Simulation summary

Within HSE06, LaRhSn2 in Cmcm is found to have a calculated band gap of 0.00 eV.

the In(112̄0) surface in P6₃/m, No. 176 (8.8 Å film) was studied in r²SCAN, where its calculated band gap equals 0.00 eV. In experiments on bulk In (I4/mmm), the band gap is 0 eV (a metal, no gap).

Within PBEsol, the Hf₂PbC MAX phase(112̄0) surface (6.7 Å film) is found to have a calculated band gap of 0.00 eV.

Within PBEsol, the (110) surface of ZrW4Mo5 in P4/mmm (6.7 Å film) is found to have a calculated band gap of 0.00 eV.

the Ba₃MgGe₂(010) surface in Ibam, No. 72 (7.7 Å film) was studied in HSE06, where its calculated band gap equals 0.26 eV.

Within HSE06, the (11-20) surface of PbSnSSe in R3m (6.3 Å film) (remark: doubtful: the cells may differ in a second way, such as a distortion that only some of them made, so their differences needn't come from the stated change) is found to have a calculated band gap of 0.90 eV.

Within HISS, Ba₂N₂At in C2/c, No. 15 is found to have a calculated band gap of 0.00 eV.

Within SOGGA, a slab model of the (100) surface of TiAu (about 14 Å thick, with Ag for the outermost Au) is found to have a calculated band gap of 0.00 eV.

A (100) film of Pd2Au2Bi (about 14 Å thick (on the ordered crystal's own axes)) was studied in r²SCAN, where its calculated band gap equals 0.00 eV.

Within HSE06, the ordered Sc₀.₅In₀.₂₅Al₀.₂₅N(110) surface in P4/mmm, No. 123 (8.9 Å film) is found to have a calculated band gap of 1.50 eV.

Al₃BAs₂P₂ in Cm, No. 8 was studied in GW (G₀W₀@r2SCAN), where its calculated band gap equals 1.85 eV.

A two-dimensional structure of GaS₂ in P1̄, No. 2 (1 layer) was studied in r2SCAN+D3(BJ), where its calculated band gap equals 1.67 eV.